Simulation summary

* cubic Mg3P2 (magnesium phosphide) (space group Pn-3m, No. 224): GGA-PBEsol average volume per atom 21.4 A^3/atom; vs measured: volume = 20.75 Å³/atom (diffraction)
* FeCdIn8 (space group C222): GGA-PBEsol density of states N(E) averaged over approximately EF ± 0.2 eV 0.569 states/eV per atom, spin polarization P close to the Fermi level -28.93 %, maximum spin magnetic moment on a single atom 1.751 Bohr magnetons
* monoclinic Bi2 Ge2 Te5 (space group Cm, No. 8): HSE06@PBE computed smallest valence-to-conduction band gap at the same k-point 0.569 eV
* orthorhombic ordered In0.5Al0.5As0.5Sb0.5 (space group Pmm2, No. 25), lattice fixed to that of InGaAsSb: PET-OMAD-S (machine-learned potential) polycrystalline shear modulus in the Voigt-Reuss-Hill approximation 24.94 GPa, aggregate Young's modulus Y (VRH) 64.60 GPa